Computed values

## orthorhombic Ga6AuRu5 [Immm, no. 71]
r²SCAN results
volume: 13.8 Å³ per atom

## CsInUBr6 [P-31c]
r2SCAN+U results
hole mass (in the ab plane): 3.2 m_e

## monoclinic Sn3Mn2O8 [C2/m, no. 12]
r2SCAN+U results
largest spin moment within a sphere: 4.14 μB

## PdAm(IO3)4 [P1]
r²SCAN results
sizes of spin moments (with spin-orbit coupling, Pd): 0.56 μB
sizes of spin moments (with spin-orbit coupling, Am): 5.48 μB
net spin moment (with spin-orbit coupling): 6.83 μB per formula unit

## monoclinic Zn2Au4Ca3 [C2/m, no. 12]
r²SCAN results
remark: metallic, and in good metals electrons carry most of the heat
bulk over shear modulus: 3.15
longitudinal sound speed: 3.26 km/s
transverse sound speed: 1.54 km/s
mean sound speed: 1.73 km/s
Debye temperature: 184 K
minimum lattice thermal conductivity: 0.45 W/(m K)

## Zr3Rh4Ge4 [Immm]
r²SCAN results
states at the Fermi level per eV per atom of its element (Zr 4d): 0.71
states at the Fermi level per eV per atom of its element (Rh 4d): 0.54
states at the Fermi level per eV per atom of its element (Ge 4s): 0.015
states at the Fermi level per eV per atom of its element (Ge 4p): 0.28

## orthorhombic PtIrNbTa [Pmmm, no. 47]
r²SCAN results
resistivity times mean free path along worst axis: 7.71 ×10⁻¹⁶ Ω m²

## monoclinic C22H12Cl2 [P2_1/c, no. 14]
r2SCAN+rVV10 results
volume: 10.1 Å³ per atom
lab value: volume 10.48 Å³/atom (110 K, diffraction)

## perovskite IrCaO3
HSE06 results
sizes of the largest moments within atomic spheres (Ir): 0.49 μB
sizes of the largest moments within atomic spheres (O): 0.12 μB

## Ti3Ni2IrAl3 [P-62m]
r²SCAN results
permittivity at 633 nm (ε1): 5.9
permittivity at 633 nm (ε2): 28

## tetragonal Al8Si [I4/mmm, no. 139]
r²SCAN results
permittivity at 633 nm (ε1): -52
permittivity at 633 nm (ε2): 38

## orthorhombic Rh2MgY3 [Ibam, no. 72]
r²SCAN results
electrons per atom (filled shells, Y 4d): 2.0
band centre from the Fermi level (filled shells, Y 4d): -2.06 eV
electrons per atom (filled shells, Rh 4d): 8.6
band centre from the Fermi level (filled shells, Rh 4d): -2.58 eV

## triclinic Ca(H2PO4)2·H2O [P-1, no. 2]
r2SCAN+rVV10 shifted to the HSE06 gap results
refractive index at 589 nm (at 37° from b): 1.52
refractive index at 589 nm (at 47° from c): 1.54
refractive index at 589 nm (at 37° from a): 1.56

## AuSeBr [Pnma]
r2SCAN+rVV10 results
electrons per atom (filled shells, Au 5d): 9.3
band centre from the valence band top (filled shells, Au 5d): -4.22 eV
electrons per atom (filled shells, Se 4p): 4.2
band centre from the valence band top (filled shells, Se 4p): -3.24 eV
electrons per atom (filled shells, Br 4p): 5.4
band centre from the valence band top (filled shells, Br 4p): -1.81 eV

## monoclinic BiS2 [P2_1, no. 4]
r2SCAN+rVV10 results
elastic constant (C11): 84.5 GPa
elastic constant (C12): 9.2 GPa
elastic constant (C13): 37.9 GPa
elastic constant (C22): 72.3 GPa
elastic constant (C23): 15.3 GPa
elastic constant (C33): 76.9 GPa

## tetragonal Zn2Rh4HfGe [P4/mmm, no. 123]
r²SCAN results
electrons per atom (filled shells, Ge 4s): 1.4
band centre from the Fermi level (filled shells, Ge 4s): -10.20 eV
electrons per atom (filled shells, Ge 4p): 3.0
band centre from the Fermi level (filled shells, Ge 4p): -4.76 eV